Q: What does DFT-PBE give for rhombohedral InAlO3 in R32?
A: The ΔEf is -2.16 eV/atom.

Q: What does MACE-MPA-0+D3(BJ) (machine-learned potential) give for ilmenite-type MnNiO3 in R-3 (-2.4% biaxial strain parallel to (11-20))?
A: The E_strain is 12.49 meV per atom and the direction-averaged in-plane stress σip (positive for tension) is -8.667 GPa.

Q: What does GFN1-xTB (tight binding) give for β-silicon nitride ([11-20]–[1-100] shear strain: +1.5%)?
A: The effective mass of electrons is 1.27 m_0.
Measurements on Si3N4 (amorphous) find an electron mass of 0.5 m_e (film, approximate value).

Q: What does GFN1-xTB (tight binding) give for CoPtNi2Si4 in Pm (remark: doubtful: it relaxed to a cell whose proportions differ from the given one's by over 8%)?
A: The V/N is 14.0 Å3/atom.

Q: What does PBE+U give for Sr4ZrCr3O12 in Cmmm?
A: The net magnetic moment μ is 0.31 μB per atom.

Q: What does DFT-PBEsol give for HP3-silicon disulfide (cell parameters taken from GeS2)?
A: The calculated Eg^dir is 3.111 eV.

Q: What does AM05 give for Mg2GeO4 in Fd-3m?
A: The V/N is 10.2 Å3/atom.
Experimentally, Mg2GeO4 (Fd-3m) has a volume of 10.01 Å³/atom (diffraction).

Task: estimate the GW (G0W0 from PBE) result for rhombohedral B6N5As in R32.
Answer: calculated band gap 2.55 eV